DFT results

We ran DFT (PBEsol) on TlTcO3 (Fd-3m) and found that its atomic volume is 13.7 Å3/atom. When V2Ni3Si (R-3m) is calculated with r2SCAN meta-GGA, the density ρ is 7.24 g/cm3, the decomposition energy ΔE_d (compound minus competing phases) is -7 meV atom⁻¹, the cohesive energy per atom is 5.09 eV per atom and the total DOS at the Fermi energy is 0.85 per eV per atom. We ran r²SCAN+U on KFeO2 (Immm) and found that its atomic volume is 16.6 Å3/atom. As measured, KFeO2 (Pbca) has a volume of 15.55 Å³/atom (diffraction). We ran r²SCAN+U, with Eu²⁺ and U = 5 eV on EuMg(CO3)2 (R-3) and found that its bottom of the unoccupied 4f states (r2SCAN+U) is 12.8 eV and its r2SCAN+U energy of the highest occupied 4f state is 2.2 eV. When Rb2Hg2MnS4 (C2/c) is calculated with r2SCAN meta-GGA, the calculated bandgap energy is 1.77 eV. We ran HSE06 hybrid DFT on Lu2CoRhO6 (P21/c) and found that its calculated E_g^dir is 2.71 eV and its density ρ is 9.65 g/cm3. When AlOF (Pmmn) is calculated with r²SCAN+rVV10, the rigidity modulus is 67 GPa and the E is 158 GPa. When SrCaFe2O6 (Imm2) is calculated with r²SCAN+U, the atomic volume is 11.1 Å3/atom. When CuReO4 (C2) is calculated with r2SCAN meta-GGA, the atomic volume is 23.9 Å3/atom. We ran DFT (PBE) on Na5MgSiAs (P-3m1) and found that its magnetic moment per atom is 0.00 μB/atom. When CmB6 (Pm-3m) is calculated with DFT (PBE), the calculated bandgap energy is 0.00 eV. We ran r2SCAN meta-GGA on RbNd2CuS4 (Cmcm) (remark: 4f moments left out) and found that its magnetic moment per atom is 0.00 μB/atom. We ran r²SCAN+rVV10 on Li2PtI6 (P-31m) and found that its formation enthalpy is -0.71 eV per atom. We ran r²SCAN+rVV10 on Al2Ti3S6Br6 (P-31m) and found that its formation enthalpy is -1.36 eV per atom. When NaMnTiI6 (P312) is calculated with r²SCAN+U+rVV10, the density ρ is 4.62 g/cm3 and the decomposition energy ΔE_d (compound minus competing phases) is 33 meV atom⁻¹. We ran r2SCAN meta-GGA on Cs2PbHgF6 (Fm-3m) and found that its calculated E_g^dir is 3.26 eV. We ran r²SCAN+rVV10 on NdTcB2O8 (P1) and found that its density ρ is 3.62 g/cm3 and its decomposition energy ΔE_d (compound minus competing phases) is 19 meV atom⁻¹. We ran HSE06 hybrid DFT on Lu2O3 (Pnma) (without spin polarization) and found that its atomic volume is 13.2 Å3/atom. When Lu2O3 (I213) is measured, the volume is 13.94 Å³/atom (diffraction). We ran r²SCAN+rVV10 on MnNi3Be4 (R-3m) and found that its atomic volume is 9.0 Å3/atom. We ran PET-MAD corrected by r²SCAN on LiGaSi2O6 (C2) (temperature: 1200) and found that its average coefficient of linear thermal expansion between 300 K and 1200 K from MD simulations using a DFT-corrected machine-learning potential is -0.3 ×10⁻⁶ K⁻¹, its highest minus lowest linear CTE along the crystallographic axes (300 to 1200 K, molecular dynamics with a DFT-corrected force field) is 8.2 ×10⁻⁶ K⁻¹ and its abs(mean α_L) over 300–1200 K is 0.3 ×10⁻⁶ K⁻¹. When Pd3SeS3Cl2 (Cm) is calculated with r2SCAN meta-GGA, the magnetic moment per atom is 0.00 μB/atom. When CaMnO4 (I4_1/amd) is calculated with r2SCAN meta-GGA, the atomic volume is 13.5 Å3/atom. We ran DFT (PBE) on ErRuSn (Pnma) and found that its rigidity modulus is 31.7 GPa and its E is 87 GPa. When GaGeI3Br2 (P-1) (without spin polarization) is calculated with r²SCAN+D4, the atomic volume is 37.5 Å3/atom.